DFT results

Formula & Symmetry & measured & Theory & Result \\
\hline
ZrCu$_2$Ge & Fm$\bar{3}$m, #225 & - & DFT-PBEsol & mean density of states in a window of roughly ±0.2 eV centred on E$_F$ 0.385 states/eV per atom; Fermi-surface average of v$_F$ 5.312 10⁵ m/s; C$_{11}$ 125.6 GPa; C$_{12}$ 136.3 GPa; C$_{44}$ 9.01 GPa \\
TeO$_3$ & R$\bar{3}$c, #167 & volume 11.35 Å³/atom (diffraction) & r2SCAN+rVV10 & V/N 11 Å3/atom \\
SrMgTaPt$_2$ & I$\bar{4}$m2, #119 & - & HSE12s & theoretical VBM–CBM gap 0.0 eV \\
Ag$_2$BiGaO$_4$ & P$\bar{3}$m1, #164 & - & MACE-MPA-0 (machine-learned potential) & lowest optical phonon frequency at Γ (imaginary shown as negative) 28.80 cm^-1 \\